DFT results

Crystal; Symmetry; Theory; Result; experiment
V3C2; Cmcm; r²SCAN; "elongation of the Wulff polyhedron 1.04; flatness of the equilibrium crystal habit 1.003; percentage of total facet area from the dominant form in the equilibrium morphology 50 %; average surface energy of the equilibrium crystal shape 2.67 J/m^2; nanoparticle formation energy (size 5 nm) -0.378 eV per atom; sphericity of the equilibrium crystal shape 0.90"; -
Na2Mn2S3; C2/c; r2SCAN+rVV10; "elongation of the Wulff polyhedron 1.12; flatness of the equilibrium crystal habit 1.148; percentage of total facet area from the dominant form in the equilibrium morphology 28 %; average surface energy of the equilibrium crystal shape 0.57 J/m^2; nanoparticle formation energy (size 5 nm) -1.138 eV per atom; sphericity of the equilibrium crystal shape 0.90"; -
CuCd2AlTe4; I-42m; r2SCAN+rVV10; "elongation of the Wulff polyhedron 1.05; flatness of the equilibrium crystal habit 1; percentage of total facet area from the dominant form in the equilibrium morphology 51 %; average surface energy of the equilibrium crystal shape 0.45 J/m^2; nanoparticle formation energy (size 5 nm) -0.333 eV per atom; sphericity of the equilibrium crystal shape 0.93"; -
Mn2Al; I4/mmm; r2SCAN+rVV10; "elongation of the Wulff polyhedron 1.06; flatness of the equilibrium crystal habit 1; average surface energy of the equilibrium crystal shape 1.84 J/m^2; nanoparticle formation energy (size 5 nm) -0.003 eV per atom; sphericity of the equilibrium crystal shape 0.93"; -
CaNb3O6; Immm; r2SCAN+rVV10; "elongation of the Wulff polyhedron 1.402; flatness of the equilibrium crystal habit 1.39; percentage of total facet area from the dominant form in the equilibrium morphology 66 %; average surface energy of the equilibrium crystal shape 1.11 J/m^2; nanoparticle formation energy (size 5 nm) -2.813 eV per atom; sphericity of the equilibrium crystal shape 0.84"; -
NdCo12B6; R-3m; r²SCAN; "elongation of the Wulff polyhedron 1; flatness of the equilibrium crystal habit 1; percentage of total facet area from the dominant form in the equilibrium morphology 16 %; average surface energy of the equilibrium crystal shape 2.54 J/m^2; nanoparticle formation energy (size 5 nm) -0.053 eV per atom; sphericity of the equilibrium crystal shape 0.98"; -
body-centered cubic elemental sodium; -; r²SCAN; "elongation of the Wulff polyhedron 1; flatness of the equilibrium crystal habit 1; percentage of total facet area from the dominant form in the equilibrium morphology 46 %; average surface energy of the equilibrium crystal shape 0.241 J/m^2; nanoparticle formation energy (size 5 nm) 0.069 eV per atom; sphericity of the equilibrium crystal shape 0.97"; mean surface energy 0.234 J/m² (estimated from the liquid's surface energy at the melting point)
Y3Te2; Pnma; r2SCAN+rVV10; "elongation of the Wulff polyhedron 1.06; flatness of the equilibrium crystal habit 1.04; percentage of total facet area from the dominant form in the equilibrium morphology 19 %; average surface energy of the equilibrium crystal shape 0.976 J/m^2; nanoparticle formation energy (size 5 nm) -1.064 eV per atom; sphericity of the equilibrium crystal shape 0.95"; -
RaBa(O2)2; Cmmm; r2SCAN+rVV10; "elongation of the Wulff polyhedron 1.01; flatness of the equilibrium crystal habit 1.24; percentage of total facet area from the dominant form in the equilibrium morphology 38 %; average surface energy of the equilibrium crystal shape 0.56 J/m^2; nanoparticle formation energy (size 5 nm) -2.011 eV per atom"; -
Hf5Ge3; P63/mcm; r2SCAN+rVV10; "elongation of the Wulff polyhedron 1; flatness of the equilibrium crystal habit 1.1; percentage of total facet area from the dominant form in the equilibrium morphology 32 %; average surface energy of the equilibrium crystal shape 2.178 J/m^2; nanoparticle formation energy (size 5 nm) -0.447 eV per atom; sphericity of the equilibrium crystal shape 0.96"; -
Y4HfN5; I4; r²SCAN; "elongation of the Wulff polyhedron 1; flatness of the equilibrium crystal habit 1.045; average surface energy of the equilibrium crystal shape 1.21 J/m^2; nanoparticle formation energy (size 5 nm) -1.811 eV per atom; sphericity of the equilibrium crystal shape 0.81"; -
MnCu8; I4/mmm; r2SCAN+rVV10; "elongation of the Wulff polyhedron 1.02; flatness of the equilibrium crystal habit 1; average surface energy of the equilibrium crystal shape 1.91 J/m^2; nanoparticle formation energy (size 5 nm) 0.178 eV per atom; sphericity of the equilibrium crystal shape 0.95"; -
Ta3Te4; P63/m; r2SCAN+rVV10; "elongation of the Wulff polyhedron 1.29; flatness of the equilibrium crystal habit 1; percentage of total facet area from the dominant form in the equilibrium morphology 48 %; average surface energy of the equilibrium crystal shape 0.729 J/m^2; nanoparticle formation energy (size 5 nm) -0.197 eV per atom; sphericity of the equilibrium crystal shape 0.94"; -
Ta4Ni2N; Fd-3m; r²SCAN; "elongation of the Wulff polyhedron 1; flatness of the equilibrium crystal habit 1; average surface energy of the equilibrium crystal shape 2.991 J/m^2; nanoparticle formation energy (size 5 nm) -0.366 eV per atom; sphericity of the equilibrium crystal shape 0.98"; -
Hf5N4; R-3m; r²SCAN; "elongation of the Wulff polyhedron 1.05; flatness of the equilibrium crystal habit 1; percentage of total facet area from the dominant form in the equilibrium morphology 58 %; average surface energy of the equilibrium crystal shape 1.689 J/m^2; nanoparticle formation energy (size 5 nm) -1.489 eV per atom; sphericity of the equilibrium crystal shape 0.85"; -
c-diindium trioxide; -; r²SCAN; "elongation of the Wulff polyhedron 1; flatness of the equilibrium crystal habit 1; percentage of total facet area from the dominant form in the equilibrium morphology 99 %; average surface energy of the equilibrium crystal shape 1.016 J/m^2; nanoparticle formation energy (size 5 nm) -1.733 eV per atom; sphericity of the equilibrium crystal shape 0.85"; -
Sr5Ga6O14; P21/c; r²SCAN; "elongation of the Wulff polyhedron 1.09; flatness of the equilibrium crystal habit 1.056; percentage of total facet area from the dominant form in the equilibrium morphology 25 %; average surface energy of the equilibrium crystal shape 1.04 J/m^2; nanoparticle formation energy (size 5 nm) -2.441 eV per atom; sphericity of the equilibrium crystal shape 0.95"; -
tetrapalladium sulfide; P-421c; r2SCAN+rVV10; "elongation of the Wulff polyhedron 1; flatness of the equilibrium crystal habit 1.037; percentage of total facet area from the dominant form in the equilibrium morphology 29 %; average surface energy of the equilibrium crystal shape 1.54 J/m^2; nanoparticle formation energy (size 5 nm) -0.053 eV per atom; sphericity of the equilibrium crystal shape 0.97"; -
Li11Sr3; Immm; r2SCAN+rVV10; "elongation of the Wulff polyhedron 1; flatness of the equilibrium crystal habit 1.014; percentage of total facet area from the dominant form in the equilibrium morphology 24 %; average surface energy of the equilibrium crystal shape 0.48 J/m^2; nanoparticle formation energy (size 5 nm) 0.129 eV per atom; sphericity of the equilibrium crystal shape 0.97"; -
Sr3Ru2O9; P-1; r²SCAN; "elongation of the Wulff polyhedron 1.3; flatness of the equilibrium crystal habit 1.31; percentage of total facet area from the dominant form in the equilibrium morphology 34 %; average surface energy of the equilibrium crystal shape 0.49 J/m^2; nanoparticle formation energy (size 5 nm) -1.947 eV per atom; sphericity of the equilibrium crystal shape 0.856"; -
MgAg5; P-62m; r²SCAN; "elongation of the Wulff polyhedron 1.01; flatness of the equilibrium crystal habit 1; percentage of total facet area from the dominant form in the equilibrium morphology 36 %; average surface energy of the equilibrium crystal shape 0.99 J/m^2; nanoparticle formation energy (size 5 nm) 0.054 eV per atom; sphericity of the equilibrium crystal shape 0.96"; -
Mg3N2; Pmma; r2SCAN+rVV10; "elongation of the Wulff polyhedron 1.01; flatness of the equilibrium crystal habit 1.108; percentage of total facet area from the dominant form in the equilibrium morphology 52 %; average surface energy of the equilibrium crystal shape 1.25 J/m^2; nanoparticle formation energy (size 5 nm) -0.732 eV per atom; sphericity of the equilibrium crystal shape 0.87"; -
Ba4In6O13; Iba2; r²SCAN; elongation of the Wulff polyhedron 1.15; -
V3WO4(PO4)4; P2; r2SCAN+rVV10; "elongation of the Wulff polyhedron 1.07; flatness of the equilibrium crystal habit 3.58; percentage of total facet area from the dominant form in the equilibrium morphology 62 %; average surface energy of the equilibrium crystal shape 0.704 J/m^2; nanoparticle formation energy (size 5 nm) -2.368 eV per atom; sphericity of the equilibrium crystal shape 0.70"; -
layered perovskite distrontium titanate; -; r²SCAN; "elongation of the Wulff polyhedron 1; flatness of the equilibrium crystal habit 1.25; percentage of total facet area from the dominant form in the equilibrium morphology 38 %; average surface energy of the equilibrium crystal shape 0.957 J/m^2; nanoparticle formation energy (size 5 nm) -3.235 eV per atom; sphericity of the equilibrium crystal shape 0.88"; -
ordered KMg0.5Zn0.5F3; P4/mmm; r²SCAN; "elongation of the Wulff polyhedron 1; flatness of the equilibrium crystal habit 1.01; percentage of total facet area from the dominant form in the equilibrium morphology 59 %; average surface energy of the equilibrium crystal shape 0.60 J/m^2; nanoparticle formation energy (size 5 nm) -3.138 eV per atom; sphericity of the equilibrium crystal shape 0.862"; -
Ti3CrCo2; Cmmm; r²SCAN; "elongation of the Wulff polyhedron 1.01; flatness of the equilibrium crystal habit 1.01; average surface energy of the equilibrium crystal shape 2.207 J/m^2; nanoparticle formation energy (size 5 nm) 0.019 eV per atom; sphericity of the equilibrium crystal shape 0.94"; -
BaLaGaO4; P212121; r²SCAN; "elongation of the Wulff polyhedron 1.046; flatness of the equilibrium crystal habit 1.04; percentage of total facet area from the dominant form in the equilibrium morphology 20 %; average surface energy of the equilibrium crystal shape 1.04 J/m^2; nanoparticle formation energy (size 5 nm) -2.866 eV per atom; sphericity of the equilibrium crystal shape 0.96"; -
Hf5Al3; P63/mcm; r2SCAN+rVV10; "elongation of the Wulff polyhedron 1; flatness of the equilibrium crystal habit 1.077; percentage of total facet area from the dominant form in the equilibrium morphology 37 %; average surface energy of the equilibrium crystal shape 2.18 J/m^2; nanoparticle formation energy (size 5 nm) -0.002 eV per atom; sphericity of the equilibrium crystal shape 0.98"; -
Ba2DyCu2CoO7; Pmmm; r²SCAN; "elongation of the Wulff polyhedron 1.1; flatness of the equilibrium crystal habit 1.08; percentage of total facet area from the dominant form in the equilibrium morphology 22 %; average surface energy of the equilibrium crystal shape 0.95 J/m^2; nanoparticle formation energy (size 5 nm) -2.058 eV per atom; sphericity of the equilibrium crystal shape 0.95"; -
Y2FeC4; Ibam; r²SCAN; "elongation of the Wulff polyhedron 1.44; flatness of the equilibrium crystal habit 1.28; percentage of total facet area from the dominant form in the equilibrium morphology 38 %; average surface energy of the equilibrium crystal shape 1.341 J/m^2; nanoparticle formation energy (size 5 nm) -0.200 eV per atom; sphericity of the equilibrium crystal shape 0.87"; -
ordered Cs0.5Na2.5Bi; Immm; r2SCAN+rVV10; "elongation of the Wulff polyhedron 1.05; flatness of the equilibrium crystal habit 1.13; percentage of total facet area from the dominant form in the equilibrium morphology 22 %; average surface energy of the equilibrium crystal shape 0.32 J/m^2; nanoparticle formation energy (size 5 nm) -0.357 eV per atom; sphericity of the equilibrium crystal shape 0.94"; -